DFT results

At the PET-OMat-S (machine-learned potential) level, SnAu4Ba (F-43m, cubic) shows a volume of 23.3 Å³/atom.
Measurements on unstrained GaInO3 (β-Ga2O3 type, C2/m) find a band gap of 3.3 eV (approximate). According to QSGW, hexagonal GaInO3 (sheared by +3.38% between the [11-20] and [0001] axes) has a theoretical band gap of 4.40 eV.
At the r2SCAN+D3(BJ) level, C20H10N4S2 (P-1, triclinic) shows a lowest optical phonon at the zone centre (negative if imaginary) of 26.39 cm⁻¹.
At the PBEsol level, Hg2SrP2 (P-3m1, trigonal) shows a bulk modulus of 60 GPa.
At the DD-r2SCANH+SOC level, C8H4I2O2 (C2/c) shows a theoretical smallest direct gap of 5.735 eV.
At the r2SCAN level, V2Ti2C3 (C2/m, monoclinic) (biaxial ε_∥ = -2.25%, (001) plane) shows a density of states within about 0.2 eV of the Fermi level of 0.391 states/eV per atom, an energy relative to the unstrained cell of 17.36 meV/atom and a mean in-plane stress, positive in tension of -11.61 GPa.
At the MACE-MPA-0 (machine-learned potential) level, PdSe (P63/mmc) shows an elastic constant C44 of 5.94 GPa, a Poisson's ratio (Hill average) of 0.468, a longitudinal speed of sound in a polycrystal of 3.903 km/s, a transverse speed of sound in a polycrystal of 0.958 km/s and an elastic Debye temperature of 121.7 K.
According to PBEsol, SnPb2SrTe4 (P4/mmm, tetragonal) (sheared by +1.5% between the [110] and [001] axes) has a mean electron effective mass of 0.13 m_e.
According to r2SCAN, ordered Na0.25Li0.75O (P1, triclinic) (ordered P1 structure) (remark: doubtful: a label or description may not fit the structure that was computed) has a formation energy of -1.46 eV/atom.
At the r2SCAN level, Cu2PbO3 (Pmmn, orthorhombic) shows a density of states within about 0.4 eV of the Fermi level of 0.325 states/eV per atom.
At the TPSS level, Ge6Si3C (R3m) (remark: doubtful: it includes the strain energy of another functional's geometry) shows a formation energy of 0.27 eV/atom.
Experiment gives C14H8Se2 (P21/c) at ambient pressure a volume of 12.07 Å³/atom (298 K, diffraction). At the PET-OMAD-S+D3(BJ) (machine-learned potential) level, C14H8Se2 (P2_1/c, monoclinic) (1.5 GPa) shows a volume of 9.9 Å³/atom.
Experimentally, AlAsO4 (trigonal, P3121) has a refractive index of 1.596 (at 589.6 nm). At the HSE06+BSE level, AlAsO4 (Cmcm) shows a binding energy of the lowest direct exciton of 0.788 eV and a refractive index at 589 nm with excitons of 1.818.
At the HSE06 level, CsAlS2 (C2/c) shows a shortest distance from Cs to its first shell of neighbours of 3.715 Å and a longest distance from Cs to its first shell of neighbours of 3.800 Å.
According to r2SCAN+D3(BJ), Ga2BiAg3Se6 (I-4, tetragonal) has a theoretical smallest direct gap of 1.370 eV.
At the MACE-MPA-0 (machine-learned potential) level, Ni9Fe2Cr (P4/mmm, tetragonal) shows a bulk modulus of 206 GPa.
According to PBEsol, Fe5ZrNb4 (P4/mmm, tetragonal) (6 GPa) has a net magnetic moment of 0.37 μB/atom.
At the r2SCAN level, Ru2CaBaO6 (P3m1, trigonal) shows a density of 5.595 g/cm³, a mean distance to the nearest neighbour of 2.090 Å, a lattice constant a of 5.655 Å, a lattice constant c of 5.097 Å and a mean distance from the Ca site to its 3 nearest neighbours of 2.330 Å.
Experimentally, MgSiO3 (phase not stated) has a refractive index of 1.65 (at 589 nm). At the HSE06+BSE level, post-perovskite MgSiO3 shows a reflectance at 589 nm of 8.624 % and a refractive index at 589 nm of 1.831.
According to SCAN+rVV10, Al4GaInSe6 (Cm, monoclinic) has a hole mass (harmonic mean over directions) of 1.353 m_e.
According to AM05, Zr3Fe2Cu (Cmmm) (remark: doubtful: it includes the strain energy of another functional's geometry) has a formation energy of -0.16 eV/atom.
At the HSEsol level, V15Co (Cmmm) shows a theoretical band gap of 0.00 eV.
At the r2SCAN level, YInK2I6 (R3, rhombohedral) shows a volume of 47.1 Å³/atom.
At the HSE06 level, W3Te4 (P6_3/m, hexagonal) shows a formation energy of 0.25 eV/atom.